Simulation summary

crystal & symmetry & case & theory & remark & result & expt. \\
\hline
Mn2SnS4 & No. 65 & biaxial ε_∥ = +2.4%, (001) plane & PBEsol & doubtful & density of states within about 0.2 eV of the Fermi energy 0.074 states/eV per atom & - \\
La2ScAlO6 & No. 127 & - & PBEsol & - & atomic volume 11.9 Å^3/atom & - \\
HgGeCl6 & - & 2D sheet & PET-MAD-S 1.6 (machine-learned potential) & - & ΔE_f -0.84 eV/atom & - \\
orthorhombic perovskite BaZrS3 & - & ε_biax = +3% in the (100) plane, all other strains zero & r²SCAN & - & lowest optical phonon frequency at Γ (imaginary shown as negative) 37.84 1/cm & - \\
PbMnTi2O6 & No. 123 & - & PBE+U & - & m_e* 0.38 mₑ & - \\
CdHg6Se3Te4 & R3m & - & r²SCAN & - & atomic volume 32.9 Å^3/atom & - \\
CdSiSbCl & No. 156 & - & rev-vdW-DF2 & - & ΔE_f 0.01 eV/atom & - \\
WTaSTe3 & - & 2D sheet & PBEsol & doubtful & work function 4.79 eV & - \\
GeFe2O4 & Fd-3m & +1.5% biaxial strain in the (111) plane, other dimensions held & PBEsol & - & net magnetization 1.14 μB/atom & - \\
LiNaCl2 & No. 166 & at a pressure of 9 GPa & HSE06+SOC & - & computed lowest direct bandgap 7.965 eV & - \\
LuY2O4Cl & No. 123 & - & PBE & - & m_e* 0.52 mₑ & - \\
NbMoS2Se2 & No. 156 & - & PBE+D3(BJ) & - & atomic volume 19.1 Å^3/atom & - \\
TiSn2S5Se & P3m1 & +1.5% uniaxial strain along [0001] & HSEsol & doubtful: the step to a band edge, which was taken from another method's bands, may not hold here & computed electronic band gap 0.64 eV & - \\
CaZn2Sb2 & No. 164 & biaxial ε_∥ = -1.5%, (0001) plane & LDA & - & a-axis lattice constant 4.304 Å; c-axis length 7.328 Å; volumetric mass density 5.853 g/cm3; avg. NN distance r_NN 2.723 Å; minimum first-shell coordination distance d_min of Zn 2.627 Å; longest Zn–X distance (X = first-shell neighbor) 2.735 Å & unstrained CaZn2Sb2 (P-3m1): a = 4.441, c = 7.464 Å (diffraction) \\
SrPbRu2O6 & No. 121 & ε_biax = +2% in the (110) plane, all other strains zero & WC & - & net magnetization 0.32 μB/atom & - \\
Cu3Fe & Fm-3m & - & MACE-MPA-0 (machine-learned potential) & - & lowest optical phonon frequency at Γ (imaginary shown as negative) 155.4 1/cm & - \\
Sc5Pb3 & P63/mcm & - & PBE & - & volumetric mass density 7.137 g/cm3; avg. NN distance r_NN 2.968 Å; a-axis lattice constant 8.567 Å; c-axis length 6.197 Å; average of the 11 shortest interatomic distances from the Pb site 3.205 Å & a = 8.467, c = 6.158 Å (diffraction) \\
Nb4W3Mo & No. 6 & - & r²SCAN & - & a-axis lattice constant 2.798 Å; b-axis lattice constant 9.090 Å; c-axis length 5.349 Å; volumetric mass density 12.63 g/cm3; avg. NN distance r_NN 2.763 Å; lattice angle β of the conventional cell 100.1 degrees & - \\
Sn2ZnSe3 & No. 164 & - & PET-OMAD-S (machine-learned potential) & - & ΔE_f -0.42 eV/atom & - \\
Mn2FeNi3 & No. 47 & [010]–[100] shear strain: +2.25% & PBEsol & - & avg. NN distance r_NN 2.464 Å; minimum first-shell coordination distance d_min of Fe 2.450 Å; longest Fe–X distance (X = first-shell neighbor) 2.628 Å & - \\
InGa3S4 & P3m1 & +2% biaxial strain in the (0001) plane & r²SCAN+D3(BJ) & - & atomic volume 23.3 Å^3/atom & - \\
ScInN2 & P3m1 & - & PBEsol & doubtful & directionally averaged hole effective mass (harmonic mean) 0.567 mₑ & - \\
Hg & No. 191 & uniaxial [0001] strain of +1.6% & r²SCAN & - & avg. transverse strain ε_T -0.342 % & - \\
stannite Cu2HgGeS4 & - & - & PBEsol & - & lowest optical phonon frequency at Γ (imaginary shown as negative) 44.64 1/cm & - \\
ZrTaWSi6 & No. 3 & uniaxial strain ∥ [010]: +1.5%, transverse dimensions constant & PBE & - & density of states within about 0.2 eV of the Fermi energy 0.310 states/eV per atom & - \\
Sn5Ge & No. 8 & biaxial ε_∥ = +2.4%, (010) plane & PBEsol & - & density of states within about 0.4 eV of the Fermi energy 0.131 states/eV per atom; E_strain 7.774 meV per atom; average of the two in-plane principal stresses (tension taken as positive) 1.549 GPa & - \\
InGa2P3 & No. 21 & - & PET-OMat-S+D3(BJ) (machine-learned potential) & without LO-TO splitting & top zone-centre optical mode 373 1/cm & - \\
KSrZrNbO6 & No. 129 & biaxial ε_∥ = +2.25%, (001) plane & r²SCAN & - & average of the two in-plane principal stresses (tension taken as positive) 8.297 GPa & - \\
CrTiN2 & No. 166 & - & PBEsol & - & density of states within about 0.2 eV of the Fermi energy 0.311 states/eV per atom; average Fermi velocity 4.872 10⁵ m/s; electron spin polarization in an energy window around E_F -36.30 %; maximum site-projected spin moment 1.886 μB & - \\
CdHgSTe & No. 160 & at a pressure of 0.5 GPa & PBEsol & - & ΔV/V_0 -1.023 % & - \\
SrSnSi2 & P4/mmm & at 0.5 GPa & PET-OMAD-S (machine-learned potential) & - & atomic volume 21.8 Å^3/atom & - \\
Mg2Cd4SeTe5 & No. 25 & - & PBEsol & doubtful & static k value 10.3 & - \\